Simulation summary

AlGa3P3N (R3m) was studied in DFT-PBEsol (remark: without LO-TO splitting), where its highest optical phonon frequency at Γ equals 561 cm-1.

Sr3Hg (Fm-3m) (on the lattice of Sr3In) was studied in PET-OMAD-S (machine-learned potential) (remark: without LO-TO splitting), where its highest optical phonon frequency at Γ equals 116 cm-1.

Within DFT-PBE, CuPt-ordered GaAlAs2 (+3% uniaxial strain along [1-100], other dimensions held) (remark: without LO-TO splitting) is found to have a highest optical phonon frequency at Γ of 341 cm-1.

A 2D sheet of InGaSe2 was studied in DFT (LDA) (remark: without LO-TO splitting), where its highest optical phonon frequency at Γ equals 276 cm-1.

Mn2OS (P21/m) was studied in SevenNet-l3i5 (machine-learned potential) (remark: doubtful: it relaxed to a cell whose proportions differ from the given one's by over 8%; without LO-TO splitting), where its highest optical phonon frequency at Γ equals 435 cm-1.

As measured, Si (Fd-3m) at ambient pressure has a highest zone-centre phonon of 520.9 cm⁻¹ (Raman). Within DFT-PBEsol, BC8 Si (at 4.5 GPa) (remark: without LO-TO splitting) is found to have a highest optical phonon frequency at Γ of 504 cm-1.

When unstrained SiO2 (P3221) is measured, the highest zone-centre phonon is 1157 cm⁻¹ (1.5 K, infrared reflectivity fit). Within non-SCC DFTB (tight binding), α-quartz SiO2 (P3221) (-3% biaxial strain in the (0001) plane) (remark: without LO-TO splitting) is found to have a highest optical phonon frequency at Γ of 1167 cm-1.

Within GFN1-xTB (tight binding), SnGe (P63mc) (remark: without LO-TO splitting) is found to have a highest optical phonon frequency at Γ of 236 cm-1.

Within MACE-MPA-0 (machine-learned potential), Ba2ZrSnO6 (P4/mmm) (remark: without LO-TO splitting) is found to have a highest optical phonon frequency at Γ of 662 cm-1.

hcp Hf (+1.5% biaxial strain in the (10-10) plane) was studied in PET-OMAD-S (machine-learned potential) (remark: without LO-TO splitting), where its highest optical phonon frequency at Γ equals 103 cm-1.

Within SevenNet-0 (machine-learned potential), In2GaAlSe6 (R3) (remark: without LO-TO splitting) is found to have a highest optical phonon frequency at Γ of 260 cm-1.

Within DFT-PBE, TiNiAl2 (I4/mmm) (remark: without LO-TO splitting) is found to have a highest optical phonon frequency at Γ of 341 cm-1.

Hg2STe (P3m1) (+1% biaxial strain in the (0001) plane, other dimensions held) was studied in PET-OMat-S (machine-learned potential) (remark: without LO-TO splitting), where its highest optical phonon frequency at Γ equals 213 cm-1.

Within MACE-MPA-0+D3(BJ) (machine-learned potential), AlBNAs (P-6m2) (remark: doubtful: it relaxed to a cell whose proportions differ from the given one's by over 8%; without LO-TO splitting) is found to have a highest optical phonon frequency at Γ of 680 cm-1.

Within SevenNet-0 (machine-learned potential), PtIn2 (Fm-3m) (remark: without LO-TO splitting) is found to have a highest optical phonon frequency at Γ of 110 cm-1.

HfTe2 (P-3m1) (-1.5% uniaxial strain along [1-100]) was studied in PBE+D3(BJ) (remark: without LO-TO splitting), where its highest optical phonon frequency at Γ equals 187 cm-1.

Within SevenNet-0 (machine-learned potential), Hf2ZrSnO8 (Pmm2) (remark: without LO-TO splitting) is found to have a highest optical phonon frequency at Γ of 658 cm-1.

Experiment gives unstrained AgAlO2 (3-layer polytype, R-3m) a highest zone-centre phonon of 711 cm⁻¹ (powder, Raman). Within PET-OMat-S (machine-learned potential), delafossite AgAlO2 (R-3m) (-2.4% uniaxial strain along [0001]) (remark: without LO-TO splitting) is found to have a highest optical phonon frequency at Γ of 702 cm-1.

Within PET-OMat-S (machine-learned potential), SrMgO2 (Pnma) (remark: without LO-TO splitting) is found to have a highest optical phonon frequency at Γ of 547 cm-1.

NiAs-type CrSb (at 15 GPa) was studied in DFT-PBEsol (remark: without LO-TO splitting), where its highest optical phonon frequency at Γ equals 310 cm-1.

Si2GeSn (Pmm2) (+3% biaxial strain in the (001) plane, other dimensions held) was studied in DFT (LDA) (remark: without LO-TO splitting), where its highest optical phonon frequency at Γ equals 412 cm-1.

Within SevenNet-l3i5 (machine-learned potential), ThPdSn (F-43m) (remark: without LO-TO splitting) is found to have a highest optical phonon frequency at Γ of 131 cm-1.

Within DFT-r2SCAN, ThTiB4 (Cmmm) (remark: without LO-TO splitting) is found to have a highest optical phonon frequency at Γ of 838 cm-1.

Within MACE-MPA-0 (machine-learned potential), Cd2InAlO5 (P63/mmc) (remark: without LO-TO splitting) is found to have a highest optical phonon frequency at Γ of 624 cm-1.